Simulation summary

- α-trigermanium tetranitride, +2% biaxial strain in the (10-10) plane: DFT (PBEsol) (remark: doubtful) hole mass (harmonic mean over directions) 1.420 m_e
- B₆N₃AsP₂ (Cm): DFT (PBEsol) volume 8.8 Å³/atom
- wurtzite copper monochloride: DFT (PBEsol) calculated band gap 0.56 eV [experimental value: CuCl (γ): band gap = 3.4 eV (direct)]
- LiCuO (I4/mmm): HSE06+D3(BJ) calculated smallest direct gap 2.897 eV
- scandium(II) hydride (ScH₂) (Fm3̄m), on the lattice of TiH2: DFT-LDA density of states within about 0.2 eV of the Fermi level 0.198 states/eV per atom, mean Fermi velocity 6.315 10⁵ m/s
- Ba₃NiGaO₆ (R3̄c): PBE+U formation energy -2.37 eV/atom
- MnNi₃ (P6̄m2): DFT (PBEsol) volume 10.3 Å³/atom [experimental value: MnNi3 (Pm-3m): volume = 11.60 Å³/atom (diffraction)]
- Sr₄Ga₂PN (Amm2): DFT-LDA (remark: doubtful: it includes the strain energy of another functional's geometry) formation energy -0.69 eV/atom
- ordered CeCl₁.₅Br₁.₅ (Pm), -3.6% uniaxial strain along [010]: PET-OMat-S (machine-learned potential) energy relative to the unstrained cell 2.971 meV/atom, uniaxial stress, positive in tension -0.893 GPa
- tetragonal diruthenium trisilicide, -1.5% uniaxial strain along [001]: DFT (PBEsol) volume 13.5 Å³/atom [experimental value: unstrained Ru2Si3 (P-4c2): volume = 13.47 Å³/atom (diffraction)]
- Ta₂Ni (I4/mcm), on the lattice of Zr2Ni: DFT (PBEsol) density of states within about 0.2 eV of the Fermi level 1.101 states/eV per atom
- aluminium nitride (AlN), sheet, +1.6% biaxial strain in its plane: PET-OMat-S (machine-learned potential) energy relative to the unstrained cell 13.30 meV/atom, mean in-plane stress, positive in tension 3.019 N/m
- NbMoRuCo (Pmmm), +0.5% biaxial strain in the (100) plane: DFT (PBEsol) lattice constant a 3.673 Å, lattice constant b 3.876 Å, lattice constant c 3.938 Å, density 10.33 g/cm³, mean distance to the nearest neighbour 2.670 Å, shortest distance from Co to its first shell of neighbours 2.670 Å
- SrPbF₄ (R3̄m), -2% biaxial strain in the (0001) plane: DFT (PBE) strain normal to the (0001) plane 2.119 %
- LiBGeO₄ (I4̄), +3% shear strain between [110] and [001]: r2SCAN+rVV10 calculated band gap 5.11 eV
- ZnN₂O₆ (Pa3̄), +3% uniaxial strain along [111], other dimensions held: DFT (PBEsol) mean distance to the nearest neighbour 1.351 Å, shortest distance from N to its first shell of neighbours 1.255 Å, longest distance from N to its first shell of neighbours 1.257 Å